1. Zr2S (space group P63/mmc), at p = 2.5 GPa: HSE12s volume per atom 19.8 Å³/atom
2. HfTi3Si2C6 (space group P3m1), ε_[11-20] = +1.6%, uniaxial: PBEsol volume per atom 12.6 Å³/atom
3. Sr2Ru4CuSb3 (space group P-4m2): PBEsol volume per atom 20.5 Å³/atom
4. BaZnPb2 (space group I4/mmm), ε_[110] = +1.5%, uniaxial: r²SCAN volume per atom 30.2 Å³/atom
5. ScTi3Bi2P2 (space group P-3m1), P3m1 order with 2% unlike pairs: PET-OMAD-S (machine-learned potential) volume per atom 19.0 Å³/atom
6. GeSiC3 (space group Imm2), at p = 2.5 GPa: PBEsol volume per atom 9.8 Å³/atom
7. Ba2NbMoO6 (space group Fm-3m), at p = 10 GPa: PBEsol (remark: not the ground state) volume per atom 12.6 Å³/atom
8. Cu2HgPbS3Se (space group Cm): r²SCAN volume per atom 23.0 Å³/atom
9. Zr2Nb2Ge3 (space group C2/m), ε_biax = +0.75% in the (001) plane: HSE06 volume per atom 18.5 Å³/atom
10. Hg5PbS3Se3 (space group P3m1): N12 volume per atom 29.0 Å³/atom
11. indium(II) selenide (space group Pnnm): PBEsol volume per atom 25.3 Å³/atom
12. Co3Pd (space group Pmmn): PBEsol volume per atom 11.6 Å³/atom
13. Nb2MoRu (space group P4/mmm): r²SCAN volume per atom 16.2 Å³/atom
14. V5RuGe2 (space group P-4m2), ε_[100] = -0.8%, uniaxial: r²SCAN volume per atom 13.1 Å³/atom
15. Cs2LiVI6 (space group P-3m1): WC volume per atom 36.1 Å³/atom
16. Fe5Pt2PdNi2 (space group P4/mmm), ε_biax = -1.2% in the (100) plane: PBEsol volume per atom 12.2 Å³/atom
17. LiTlO (space group Pmmn): r²SCAN volume per atom 16.8 Å³/atom
18. Pt2NiSi2 (space group P3m1): GAM volume per atom 15.6 Å³/atom
19. Ru3Co3Ni (space group I4mm): r²SCAN (remark: doubtful) volume per atom 12.3 Å³/atom
20. AuCu2GeTe4 (space group P1): r²SCAN volume per atom 27.4 Å³/atom
21. Ca4Mg4Si3Ge (space group I4mm): PET-MAD-S 1.6 (machine-learned potential) volume per atom 23.4 Å³/atom
22. CrB2 (space group R-3m), +2.4% biaxial strain in the (10-10) plane: PBEsol volume per atom 8.0 Å³/atom; vs lab value: unstrained CrB2 (P6/mmm): volume 7.82 Å³/atom (diffraction)
23. silicon(IV) sulfide (space group Fd-3m): PET-MAD-S 1.6 (machine-learned potential) volume per atom 37.9 Å³/atom; vs lab value: SiS2 (I-42d): volume 21.34 Å³/atom (diffraction)
24. Fe3Co4Pd (space group Pm), ε_biax = +1.5% in the (001) plane: PBEsol volume per atom 11.5 Å³/atom